Computed values

InScSi2O7 (C2) / PBEsol / m_h* (harmonic average over directions): 2.232 m_0
Tl3SbS3 (R3m), +6.75% shear strain between [0001] and [1-100] / r2SCAN / m_h* (harmonic average over directions): 0.372 m_0; vs measured: unstrained Tl3SbS3 (R3m): hole mass = 0.88 m_e (heavy holes, 10 K, from exciton line shapes in wavelength-modulated reflection)
ScGaZnO4 (R3m), -3% uniaxial strain along [11-20] / PBE / m_h* (harmonic average over directions): 2.115 m_0 / strain energy: 6.190 meV atom⁻¹ / stress along the uniaxial loading direction (positive for tension): -5.573 GPa
tetragonal Cd₂MgMoO₆ (I4/m, No. 87) / LDA (remark: doubtful) / m_h* (harmonic average over directions): 3.874 m_0
rhombohedral MgCdSn₂O₆ (R3, No. 146) / PBEsol / m_h* (harmonic average over directions): 2.315 m_0
orthorhombic ordered Hf₀.₂₅Ti₀.₇₅O₂ (Cmmm, No. 65), (010) biaxial strain, ε = +3% / GFN1-xTB (tight binding) / m_h* (harmonic average over directions): 0.815 m_0 / strain energy: 17.91 meV atom⁻¹ / average in-plane stress (tensile positive): 9.189 GPa
TiSiO4 (P2), -0.5% biaxial strain in the (001) plane / PBEsol (remark: doubtful) / m_h* (harmonic average over directions): 2.159 m_0
rhombohedral Ga₆AlP₃As₄ (R3m, No. 160), +3% [112̄0] uniaxial strain, lateral dimensions fixed / r2SCAN / m_h* (harmonic average over directions): 0.191 m_0
tetragonal InGaAl₂P₄ (P4̄m2, No. 115) / r2SCAN / m_h* (harmonic average over directions): 0.293 m_0
trigonal InGa₅P₆ (P3m1, No. 156), applied [11̄00]–[112̄0] shear of +5.4% / r2SCAN / m_h* (harmonic average over directions): 0.342 m_0 / strain energy: 10.12 meV atom⁻¹ / shear stress τ: 2.826 GPa
CsRbAgInF6 (F-43m) / PBE (remark: doubtful) / m_h* (harmonic average over directions): 1.922 m_0
demicheleite-(Br) (BiSBr) (Pnma, No. 62), [010] axis strained uniaxially by +1.5% / LDA / m_h* (harmonic average over directions): 0.617 m_0 / strain energy: 0.854 meV atom⁻¹ / stress along the uniaxial loading direction (positive for tension): 0.695 GPa